Simulation summary

Calculations on TeS2 [P-3m1] with vdW-DF-cx yield a volume of 23.8 Å³/atom.
With r²SCAN+rVV10, we obtain for InCu3 [No. 59] a volume of 13.6 Å³/atom.
As measured, NaNiF3 (Cmcm) has a volume of 11.26 Å³/atom (293 K, diffraction). Calculations on CaIrO3-type sodium nickel fluoride with r²SCAN yield a volume of 10.9 Å³/atom.
Calculations on Al2CaC2 [No. 164] with r²SCAN yield a volume of 13.0 Å³/atom.
Calculations on Mo3N2 [No. 194] with r²SCAN yield a volume of 11.3 Å³/atom.
With r²SCAN, we obtain for Zn2Pt3O8 [P4332] a volume of 11.7 Å³/atom.
With r²SCAN+D4, we obtain for ZrNb2 [P-3m1] a volume of 19.4 Å³/atom.
With r²SCAN+rVV10, we obtain for HfRaSe3 [No. 194] a volume of 28.8 Å³/atom.
Experiment gives Pt2Ta (Cmcm) a volume of 15.90 Å³/atom (diffraction). Calculations on Pt2Ta [No. 63] with revTPSS yield a volume of 15.8 Å³/atom.
With r²SCAN, we obtain for ZrO(SeO3) [Pnma] a volume of 15.1 Å³/atom.
Calculations on GaCuSi2As4 [No. 82] with r²SCAN yield a volume of 21.0 Å³/atom.
In experiments on Ag(C3H4N2)2(BF4) (P-1), the volume is 11.35 Å³/atom (293 K, diffraction). With r²SCAN+D4, we obtain for Ag(C3H4N2)2(BF4) [No. 2] a volume of 10.4 Å³/atom.
Calculations on AlGaCu2Se4 [No. 17] with r²SCAN yield a volume of 21.7 Å³/atom.
With HSE06, we obtain for Tl2Si2O5 [Fm-3m] a volume of 21.3 Å³/atom.
Calculations on Bi2Ba4N [No. 139] with r²SCAN+rVV10 yield a volume of 37.3 Å³/atom.
Calculations on Cd4OS3 [Pmn21] with r²SCAN yield a volume of 22.7 Å³/atom.
With r²SCAN, we obtain for copper(III) oxide [No. 43] a volume of 9.8 Å³/atom.
With r²SCAN, we obtain for half-Heusler LiCaP [F-43m] a volume of 22.8 Å³/atom.
With r²SCAN, we obtain for Ti4Al3Cs3SiO16 [No. 111] a volume of 20.0 Å³/atom.
With r²SCAN, we obtain for LaAl3N4 [P3121] a volume of 12.3 Å³/atom.
Calculations on Nb3AlO6 [No. 182] with r²SCAN yield a volume of 11.0 Å³/atom.
Calculations on Sn4Ag3 [No. 166] with r²SCAN yield a volume of 24.1 Å³/atom.
With r²SCAN, we obtain for InAg2BSe4 [No. 82] a volume of 23.5 Å³/atom.
Calculations on Ta3CsTe3 [No. 176] with rev-vdW-DF2 yield a volume of 30.4 Å³/atom.